Calculated properties

Formula & Symmetry & Functional & Formation energy from the elements [eV/atom] & observed \\
\hline
RbTl$_4$Br$_2$Cl$_3$ & Immm, no. 71 & r²SCAN+rVV10 & -1.29 & - \\
C$_{30}$H$_{30}$O$_4$ & P$\bar{1}$, no. 2 & r²SCAN+rVV10 & -0.14 & - \\
MnTi$_3$O$_8$ & P6$_3$mc, no. 186 & r²SCAN+U & -2.83 & - \\
C$_{10}$H$_{11}$ClO$_2$ & P$\bar{1}$, no. 2 & r²SCAN+rVV10 & -0.23 & - \\
Sc$_2$MgAu$_4$Sn & R$\bar{3}$m, no. 166 & DFT-r2SCAN & -0.71 & - \\
Cs$_2$PO$_4$ & P2$_1$/m, no. 11 & r²SCAN+rVV10 & -2.17 & - \\
Ce$_2$Zn$_5$Pb & Cmcm, no. 63 & DFT-r2SCAN & -0.42 & - \\
Sr2CaBiP & P4/mmm & r²SCAN+rVV10 & -1.11 & - \\
Ta3Mo13 & Amm2 & DFT-r2SCAN & -0.09 & - \\
Fr$_6$NiSi$_2$O$_8$ & P$\bar{1}$, no. 2 & r²SCAN+U & -2.14 & - \\
ScV$_2$Ru$_3$ & P4/mmm, no. 123 & DFT-r2SCAN & -0.44 & - \\
SbAs$_2$ & C2/m, no. 12 & r²SCAN+rVV10 & 0.08 & - \\
CrCo2Ni9 & P4/mmm & DFT-r2SCAN & 0.03 & - \\
BaAg$_2$SiTeS$_3$ & P1, no. 1 & r²SCAN+rVV10 & -0.94 & - \\
ordered Hf$_{0.125}$Ti$_{0.875}$N & Fm$\bar{3}$m, no. 225 & DFT-r2SCAN & -1.92 & - \\
RbSb(SO4)2 & R32 & DFT-r2SCAN & -1.56 & - \\
Y$_3$ScSi$_2$ & Immm, no. 71 & DFT-r2SCAN & -0.66 & - \\
Tl$_3$PaU$_3$S$_8$ & R$\bar{3}$m, no. 166 & r²SCAN+rVV10 & -1.42 & - \\
ZrPtSn & P6$_3$mc, no. 186 & DFT-r2SCAN & -0.97 & - \\
zinc selenide (ZnSe) & P4$_2$/mnm, no. 136 & DFT-r2SCAN & -0.80 & ZnSe (F-43m): formation enthalpy -160 kJ/mol (298 K, thermochemical tables) \\
La2Ga3Si & P-6m2 & DFT-r2SCAN & -0.82 & - \\
LaMg$_2$Pd$_9$ & P4/mmm, no. 123 & DFT-r2SCAN & -0.56 & - \\
RbKRh2O4 & P-6m2 & DFT-r2SCAN & -1.23 & - \\
Y3Ir2AuZn3 & P-62m & DFT-r2SCAN & -0.74 & - \\
KLi$_2$AcAs$_2$ & P$\bar{3}$m1, no. 164 & r²SCAN+rVV10 & -1.07 & - \\
C$_{10}$H$_{16}$CoO$_{10}$ & P$\bar{1}$, no. 2 & r²SCAN+U+rVV10 & -0.69 & - \\
PdPtBi$_6$ & C2/m, no. 12 & r²SCAN+rVV10 & -0.14 & - \\
TiCrNi6 & P-6m2 & DFT-r2SCAN & -0.20 & - \\
KRhO$_2$ & R$\bar{3}$m, no. 166 & DFT-r2SCAN & -1.28 & - \\
CaAg$_6$Ge$_2$ & P4/mmm, no. 123 & DFT-r2SCAN & -0.15 & - \\
Ce4O4I3Cl & P4mm & r²SCAN+rVV10 & -3.09 & - \\
C10H10AgClN4O4S & P21212 & r²SCAN+rVV10 & -0.03 & - \\